DFT results

1. PtPd₂Ni₅Si₈ (Pm), -4.5% biaxial strain in the (100) plane: DFT-PBEsol a 5.593 Å, b-axis lattice constant 3.237 Å, unit-cell parameter c 10.98 Å, mass per unit volume 7.736 g/cm3, mean NN distance 2.287 Å, minimum first-shell coordination distance d_min of Pt 2.367 Å
2. LaLuO₃ (P3m1), -1.6% biaxial strain in the (0001) plane: DFT-PBE a 3.704 Å, unit-cell parameter c 6.100 Å, mass per unit volume 8.292 g/cm3, longest Lu–X distance (X = first-shell neighbor) 2.170 Å, out-of-plane strain normal to (0001) 1.734 %
3. monoclinic Sr₂ZnWO₆: DFT (LDA) a 5.561 Å, b-axis lattice constant 5.548 Å, unit-cell parameter c 9.599 Å, mass per unit volume 7.156 g/cm3, mean NN distance 2.043 Å, conventional unit-cell parameter β 125.4 deg; vs expt.: a = 5.632 Å (powder XRD, on the paper's own axes)
4. Na2CO3 (P63/mmc): DFT-r2SCAN a 5.218 Å, unit-cell parameter c 6.096 Å, mass per unit volume 2.449 g/cm3, mean NN distance 1.680 Å; vs expt.: a = 5.22, c = 6.75 Å (α, Na2SO4(I) type, high-temperature hexagonal phase); Na2CO3 (C2/m): density = 2.5 g/cm³ (powder, 298 K, approximate value)
5. InGaNAs (R3m), -2% uniaxial strain along [0001]: DFT-PBE a 3.829 Å, unit-cell parameter c 18.39 Å, mass per unit volume 5.833 g/cm3, mean NN distance 2.150 Å, minimum first-shell coordination distance d_min of Ga 1.952 Å, longest Ga–X distance (X = first-shell neighbor) 1.952 Å
6. tetragonal Ru₂Si₃, -3% uniaxial strain along [001]: DFT-PBEsol a 5.599 Å, unit-cell parameter c 8.580 Å, mass per unit volume 7.072 g/cm3, mean NN distance 2.313 Å, minimum first-shell coordination distance d_min of Ru 2.289 Å, longest Ru–X distance (X = first-shell neighbor) 3.018 Å; vs expt.: unstrained Ru2Si3 (tetragonal, P-4c2): density = 6.96 g/cm³ (300 K); unstrained Ru2Si3 (P-4c2): a = 5.526, c = 8.823 Å (diffraction)
7. La₂FeAlO₆ (P4/mmm), at 4.5 GPa: DFT-PBE a 3.794 Å, unit-cell parameter c 7.651 Å, mass per unit volume 6.886 g/cm3, mean NN distance 2.048 Å, minimum first-shell coordination distance d_min of La 2.683 Å, longest La–X distance (X = first-shell neighbor) 2.696 Å
8. Nb₂TiWO₈ (Cm): DFT-r2SCAN a 12.74 Å, b-axis lattice constant 3.889 Å, unit-cell parameter c 6.695 Å, mass per unit volume 5.822 g/cm3, mean NN distance 1.908 Å, conventional unit-cell parameter β 110.3 deg
9. VCoSi (Amm2), +1.5% biaxial strain in the (001) plane: DFT-PBEsol a 7.372 Å, b-axis lattice constant 4.779 Å, unit-cell parameter c 7.936 Å, mass per unit volume 6.555 g/cm3, mean NN distance 2.388 Å, minimum first-shell coordination distance d_min of Co 2.238 Å
10. InAlN₂ (Pmn2₁), at 6 GPa: DFT-PBE a 3.281 Å, b-axis lattice constant 5.845 Å, unit-cell parameter c 5.258 Å, mass per unit volume 5.593 g/cm3, mean NN distance 1.940 Å, minimum first-shell coordination distance d_min of In 2.118 Å
11. high tridymite (SiO₂): DFT-PBEsol a 5.259 Å, unit-cell parameter c 8.583 Å, mass per unit volume 1.941 g/cm3, mean NN distance 1.610 Å; vs expt.: a = 5.03, c = 8.22 Å (high-tridymite, hexagonal), density = 2.2 g/cm³ (high tridymite, high-temperature form)
12. TiHfCN (P4/mmm): DFT-PBE a 3.137 Å, unit-cell parameter c 4.493 Å, mass per unit volume 9.476 g/cm3, mean NN distance 2.219 Å
13. CaLaNiO₄ (Cmcm): PBE+U a 5.370 Å, b-axis lattice constant 12.24 Å, unit-cell parameter c 5.397 Å
14. CoPt₂NiSi₂ (R3m), at 6 GPa: DFT-r2SCAN a 4.050 Å, unit-cell parameter c 17.52 Å, mass per unit volume 11.28 g/cm3, mean NN distance 2.296 Å, minimum first-shell coordination distance d_min of Si 2.214 Å, longest Si–X distance (X = first-shell neighbor) 2.819 Å
15. ScInAl₂As₄ (P3m1), -0.75% biaxial strain in the (0001) plane: DFT (LDA) a 4.071 Å, unit-cell parameter c 27.42 Å, mass per unit volume 4.332 g/cm3, mean NN distance 2.496 Å, minimum first-shell coordination distance d_min of As 2.435 Å, longest As–X distance (X = first-shell neighbor) 2.633 Å
16. In₂Al₅ (C2/m), +0.5% biaxial strain in the (100) plane: DFT (LDA) a 8.899 Å, b-axis lattice constant 2.980 Å, unit-cell parameter c 10.01 Å, mass per unit volume 4.577 g/cm3, mean NN distance 2.772 Å, minimum first-shell coordination distance d_min of Al 2.711 Å